Computed values

[r2SCAN meta-GGA] InY2Al4N7 (space group R3m, rhombohedral): D_calc = 4.485 g/cm^3, mean NN distance = 1.970 Å, lattice parameter along the a axis = 3.310 Å, c-axis lattice parameter = 58.38 Å, avg. NN distance at the Y site (4 neighbors) = 2.192 Å
[r2SCAN meta-GGA] NbPd6Cu (space group Cmmm, orthorhombic), P4/mmm-ordered: calculated bandgap = 0.00 eV
[PET-OMat-S (machine-learned potential)] Rh4NiCu (space group P3m1, trigonal): average volume per atom = 13.4 Å³/atom
[r2SCAN meta-GGA] La2YSbAs (space group Pmc21, orthorhombic): D_calc = 6.310 g/cm^3, mean NN distance = 3.103 Å, lattice parameter along the a axis = 4.327 Å, lattice parameter b = 8.288 Å, c-axis lattice parameter = 8.268 Å, avg. NN distance at the As site (9 neighbors) = 3.241 Å
[r2SCAN meta-GGA] CoReAs2 (space group P63/mmc, hexagonal): D_calc = 11.15 g/cm^3, mean NN distance = 2.413 Å, lattice parameter along the a axis = 3.488 Å, c-axis lattice parameter = 11.16 Å, avg. NN distance at the Re site (8 neighbors) = 2.597 Å
[MACE-MPA-0+D3(BJ) (machine-learned potential)] cristobalite-type germania (space group P41212, tetragonal): average volume per atom = 14.9 Å³/atom; vs experiment: GeO2 (P42/mnm): volume 9.23 Å³/atom (diffraction)
[TM] RbBaHgBi (space group F-43m, cubic): reciprocal of the direction-averaged inverse hole effective mass = 0.365 mₑ
[DFT (PBEsol)] CuIrAl10 (space group Pmmm, orthorhombic), sheared by +6.75% between the [010] and [001] axes: density of electronic states g(E) within roughly 0.4 eV on either side of the Fermi level = 0.342 states/eV per atom, E_strain = 6.854 meV atom⁻¹, τ_shear = 2.268 GPa
[HSEsol] Sc2Rh4PbAl (space group P4/mmm): calculated bandgap = 0.00 eV
[DFT (PBEsol)] Sr2Au6Sn (space group Fm-3m, cubic): average volume per atom = 23.1 Å³/atom
[HSE06+BSE] decane (space group P-1, triclinic), at 0.5 GPa: E_B of the lowest-lying direct exciton = 1.646 eV, excitation energy of the lowest-lying bright excitonic state = 7.003 eV, index of refraction at 589 nm (excitons included) = 1.713
[DFT-LDA] PtRu5Al6 (space group Cmmm, orthorhombic), at the lattice parameters of PtNi5Al6: density of electronic states g(E) within roughly 0.4 eV on either side of the Fermi level = 0.511 states/eV per atom
[AM05] InGaF6 (space group R-3, rhombohedral) (remark: doubtful): reciprocal of the direction-averaged inverse hole effective mass = 3.225 mₑ
[r2SCAN+D3(BJ)] C8H12O4 (space group P-1, triclinic), at 6 GPa: d_max from O to its first coordination shell = 1.216 Å, relative volume change = -16.82 %
[r2SCAN+D3(BJ)] C2Cl3N (space group P21/c, monoclinic), at 1.5 GPa: electron effective mass = 1.23 mₑ
[GLLB-SC] Pb4GeS5 (space group I4, tetragonal): electron effective mass = 0.27 mₑ
[BEEF-vdW] Ga3Te4 (space group C2/m, monoclinic): calculated bandgap = 0.00 eV
[PBE0] InAl3As3P (space group Amm2, orthorhombic), sheared by +3% between the [100] and [001] axes: calculated bandgap = 2.46 eV
[r2SCAN meta-GGA] MnRuZnGa (space group F-43m, cubic), uudd state: density of electronic states g(E) within roughly 0.4 eV on either side of the Fermi level = 0.628 states/eV per atom, maximum local spin moment = 3.416 Bohr magnetons, energy relative to the ferromagnetically initialized state = 273.6 meV per Mn atom
[DFT (PBEsol)] La3Mg4Lu (space group P4/mmm, tetragonal): heat of formation = -0.07 eV/atom
[r2SCAN meta-GGA] Ba2FePbO6 (space group P4/mmm, tetragonal): average volume per atom = 14.1 Å³/atom
[DFT (PBEsol)] TaCoNi2Si5 (space group Imm2): density of electronic states g(E) within roughly 0.2 eV on either side of the Fermi level = 0.315 states/eV per atom
[DFT (PBEsol)] CaNi2Ga (space group P63/mmc, hexagonal): average volume per atom = 17.4 Å³/atom
[vdW-DF-cx] Tl2SnF2Cl4 (space group C2/m, monoclinic), (001)-plane biaxial strain: -2%: electron effective mass = 0.80 mₑ